Calculations on Ga4AlN2As3 [R3m] with PET-MAD-S 1.6 (machine-learned potential) (remark: without LO-TO splitting) yield a top optical phonon of 638 cm-1.
With r2SCAN, we obtain for TiPd [P4/mmm] a volume of 16 Å³/atom. In the lab, TiPd (Pm-3m) shows a volume of 16.08 Å³/atom (diffraction).
Calculations on Cs2Sc2Bi2S [I4/mmm] with r2SCAN+rVV10 yield a volume of 34 Å³/atom.
With SevenNet-0 (machine-learned potential), we obtain for InRuO3 [Pnma] a shear modulus (Hill average) of 32.78 GPa, a Young's modulus (Hill average) of 91.91 GPa, a Poisson's ratio (Hill average) of 0.402, a longitudinal speed of sound in a polycrystal of 5.152 km/s, a transverse speed of sound in a polycrystal of 2.086 km/s and an elastic Debye temperature of 310.4 K.
With PBEsol, we obtain for YAu2Sn [Fm-3m] a volume of 21 Å³/atom.
Calculations on Ti2Au2C [R-3m] with RPA@r2SCAN yield an energy of formation of -0.6 eV/atom.
Calculations on Mg2Hg2Zn3S7 [Cm] with GW (G0W0 from r2SCAN) yield a calculated smallest direct gap of 2.582 eV.
Calculations on Cs2TeCl4Br2 [I4/mmm] with PET-MAD-S 1.6 (machine-learned potential) yield a lowest optical phonon at the zone centre (negative if imaginary) of 30.19 cm⁻¹.